1. Mg2SbAsTe4Br2 in #8: r²SCAN V/N 31.5 A^3/atom
2. K2Sn3Te5 in #12: PET-MAD-S 1.6+D3(BJ) (machine-learned potential) V/N 35.7 A^3/atom
3. ThAu2Si2 in #139: r²SCAN V/N 19.2 A^3/atom
4. Sn2Si3Ge in #4: GGA-PBEsol V/N 21.9 A^3/atom
5. BaMg2Bi2 in #69: PET-OMAD-S (machine-learned potential) V/N 31.5 A^3/atom [experiment: BaMg2Bi2 (P-3m1): volume 33.63 Å³/atom (diffraction)]
6. B3N2P in #119: r²SCAN V/N 7.7 A^3/atom
7. La4RuZn2 in #12: GGA-PBEsol V/N 24.7 A^3/atom
8. ordered Mg0.5Zn0.5O in #115: GGA-PBEsol V/N 11.8 A^3/atom
9. Mg2Cd3AgCu2 in C222: GGA-PBEsol V/N 16.9 A^3/atom
10. K3Ag3As2 in #166: vdW-DF3-opt2 V/N 27.1 A^3/atom [experiment: volume 27.64 Å³/atom (diffraction)]
11. BaCuSn2 in #63: vdW-DF-C09 V/N 26.9 A^3/atom
12. Ti4Ni5Ag3Al4 in #215: vdW-DF2 V/N 15.2 A^3/atom